Simulation summary

Calculations on Rb2NbSeCl5 (I4mm) with PET-MAD-S 1.6 (machine-learned potential) (remark: without LO-TO splitting) yield a highest optical phonon frequency at Γ of 347 cm-1. Calculations on AlInNa₂S₄ (I-4) with DFT (r2SCAN) yield a ΔEf of -1.27 eV per atom. With r²SCAN+D3(BJ), we obtain for InLuS₃ (Cmc2₁) an electron effective mass of 0.42 m_0. Calculations on GaCoMoC (P-3m1) with r²SCAN+rVV10 yield a mean atomic volume of 11.6 Å³ per atom. With PET-OMat-S (machine-learned potential), we obtain for RhCuAl3 (I4mm) a mean atomic volume of 14.1 Å³ per atom. Calculations on CS2 (P42/mnm) (at 4.5 GPa) with r²SCAN+D3(BJ) yield a lowest Γ-point phonon frequency excluding acoustic modes (imaginary reported as negative) of 94.36 cm-1. Calculations on WLiNaO₄ (I-4) with DFT-PBEsol yield a mean atomic volume of 16.3 Å³ per atom. With HISS, we obtain for InCu₆Ba₂ (P-3m1) (using the Ba₂Ag₆In cell parameters) an average DOS within approximately ±0.2 eV of the Fermi level of 0.428 states/eV per atom. Calculations on Sc4LiCu2Zn (R-3m) with PET-MAD-S 1.6 (machine-learned potential) (remark: without LO-TO splitting) yield a highest optical phonon frequency at Γ of 399 cm-1. Calculations on SrFeCr2O8 (P-3m1) with DFT-PBEsol yield a calculated band gap of 0.00 eV. With DFT-PBEsol, we obtain for Ca₂TeF₂ (P-3m1) (under biaxial strain of -1% in the (11-20) plane) an E_strain of 1.319 meV/atom and a mean in-plane normal stress in the tension-positive convention of -1.051 GPa. Calculations on Cu3AgZn2Si2Te8 (C2) (-0.5% biaxial strain in the (010) plane) with hybrid DFT (HSE06) yield a calculated minimum vertical band gap of 1.029 eV and an optical transition energy (median) of 4.472 eV. Calculations on TiMnFePt (F-43m) (+2.25% biaxial strain in the (001) plane) with DFT-PBEsol yield a net magnetic moment μ of 1.25 μB per atom. With DFT (r2SCAN), we obtain for Co₇Ge (Fm-3m) an average DOS within approximately ±0.2 eV of the Fermi level of 0.681 states/eV per atom, a spin polarization near EF of -47.42 % and a maximum atom-resolved spin moment of 1.861 μB. With DFT-PBEsol, we obtain for Co₂FeSi (P4/mmm) (using the FeCo₂Ga cell parameters) an average DOS within approximately ±0.2 eV of the Fermi level of 0.744 states/eV per atom, an average band velocity magnitude at EF of 2.682 10⁵ m/s, a spin polarization near EF of -49.54 %, a maximum atom-resolved spin moment of 2.719 μB, a magnetocrystalline anisotropy per atom (positive favours an easy axis over an easy plane) of -0.044 meV/atom and an E_MCA/V (easy axis positive) of -0.632 MJ/m³. Experimentally, unstrained Co2FeSi (L2_1 full Heusler, Fm-3m) has an ordered moment of 2.6 μB (for Fe, 300 K, XMCD at L2). Calculations on GaIn₇P₅Sb₃ (R3m) (under biaxial strain of +1.5% in the (0001) plane) with r²SCAN+SOC yield a mean atomic volume of 29.0 Å³ per atom. With DFT (LDA), we obtain for Al₃Rh (P6₃/mmc) a mean atomic volume of 14.9 Å³ per atom. Calculations on Zn₄NbTi (F-43m) (under biaxial strain of -4.5% in the (001) plane) with OFR2 yield an average DOS within approximately ±0.2 eV of the Fermi level of 0.944 states/eV per atom. Calculations on AuNb₈ (I4/mmm) (+2% (001) biaxial strain, out-of-plane dimension fixed) with hybrid DFT (HSE06) yield a calculated band gap of 0.00 eV. With DFT (r2SCAN), we obtain for HfNiGa (P-62m) (+1% uniaxial strain along [0001]) a calculated band gap of 0.00 eV. With DFT (r2SCAN), we obtain for AgFr₄Br₃ (Cmmm) a volumetric mass density of 4.848 g/cm3, an avg. NN distance rNN of 3.736 angstrom, an a-axis lattice constant of 10.66 angstrom, a b-axis length of 15.02 angstrom, a c of 5.303 angstrom and an avg. NN distance at the Ag site (6 neighbors) of 3.799 angstrom. Calculations on MoV₃C₄ (P4/mmm) with HSEsol yield a bulk modulus K of 369 GPa. With BLYP+D3, we obtain for C₁₀H₁₂O₈ (P-1) a calculated minimum vertical band gap of 3.028 eV. Calculations on copper(I) ferrite (CuFeO₂) (P6₃/mmc) (parallel (FM) spin order) with WC yield a net magnetic moment μ of 0.26 μB per atom. As measured, CuFeO2 (delafossite, rhombohedral, R-3m) has a saturation moment per atom of 1.25 μB (powder, in a saturating field, 8 K, pulsed-field magnetization).